EuHCl (P4/nmm): calculated and measured properties

Lattice constant c. Experiment gives 6.896 Å (PbFCl type). Calculations give 6.792 Å with GGA-PBEsol.

Lattice constant a. In the lab it is 4.074 Å (PbFCl type) and 4.07 Å (powder, Guinier X-ray diffraction). Calculations give 3.913 Å with GGA-PBEsol.